DFT results

At the HSE06 level, monoclinic NaMoO3F in Pc shows a calculated Eg (direct) of 4.53 eV, a crystallographic density Dx of 3.85 g/cc and an energy relative to competing phases of 64 meV atom⁻¹. At the HSE06 level, MnCr2Se4 in C2/m shows a calculated Eg (direct) of 1.32 eV. As measured, ZnTe (F-43m) has a band gap of 2.26 eV. According to HSE06, ZnTe in F-43m has a calculated Eg (direct) of 2.32 eV. At the HSE06 level, orthorhombic GaSBr in Pnma shows a calculated Eg (direct) of 3.34 eV.